{"formula": "Na2In3Sn2Pb", "sg": "No. 47", "xc": "PBE", "volume [Å3/atom]": 27.0}
{"formula": "Ir6GeSi2", "sg": "No. 189", "xc": "MACE-MPA-0 (machine-learned potential)", "volume [Å3/atom]": 14.4}
{"formula": "BaCaZr2O6", "sg": "No. 123", "xc": "PBEsol", "volume [Å3/atom]": 14.2}
{"formula": "Sn2GeSi", "sg": "No. 12", "case": "+1.5% biaxial strain in the (100) plane", "xc": "PET-MAD-S 1.6 (machine-learned potential)", "volume [Å3/atom]": 28.3}
{"formula": "calcite-type vanadium borate", "case": "-0.5% biaxial strain in the (0001) plane", "xc": "PBE", "volume [Å3/atom]": 9.1, "experiment": "unstrained VBO3 (R-3c): volume = 8.64 Å³/atom (diffraction)"}
{"formula": "Ti3VC2N2", "sg": "No. 160", "case": "-4.5% biaxial strain in the (0001) plane", "xc": "PBEsol", "volume [Å3/atom]": 8.8}
{"formula": "CdV2O6", "sg": "Fm-3m", "case": "at 5 GPa", "xc": "LDA", "volume [Å3/atom]": 10.8, "experiment": "CdV2O6 (C2/m) at ambient pressure: volume = 12.01 Å³/atom (diffraction)"}
{"formula": "sodium orthostannate (Na4SnO4)", "sg": "No. 2", "xc": "PET-MAD-S 1.6+D3(BJ) (machine-learned potential)", "volume [Å3/atom]": 14.5, "experiment": "volume = 15.05 Å³/atom (293 K, diffraction)"}
{"formula": "Fe2Ni3Ag3", "sg": "No. 99", "xc": "PBE", "volume [Å3/atom]": 13.9}
{"formula": "WPI", "sg": "No. 187", "xc": "LDA", "volume [Å3/atom]": 19.6}
{"formula": "SnBi4Te7", "sg": "No. 164", "case": "+0.75% biaxial strain in the (0001) plane", "xc": "rev-vdW-DF2", "volume [Å3/atom]": 34.5}
{"formula": "Ru2PtNi", "sg": "No. 156", "xc": "PET-OMAD-S (machine-learned potential)", "volume [Å3/atom]": 13.1}
{"formula": "defect chalcopyrite cadmium gallium selenide", "case": "-2% biaxial strain in the (001) plane", "xc": "r2SCAN", "volume [Å3/atom]": 25.6, "experiment": "unstrained CdGa2Se4 (I-4): volume = 25.28 Å³/atom (diffraction)"}
{"formula": "NaMg14Nb", "sg": "No. 187", "case": "+1.5% biaxial strain in the (11-20) plane", "xc": "PBEsol", "volume [Å3/atom]": 22.5}
{"formula": "Mg4GeSiO8", "sg": "P3m1", "case": "-1.6% uniaxial strain along [0001]", "xc": "PET-MAD-S 1.6 (machine-learned potential)", "volume [Å3/atom]": 10.6}
{"formula": "Sn2ZrPbO6", "sg": "No. 225", "xc": "PBEsol", "volume [Å3/atom]": 14.4}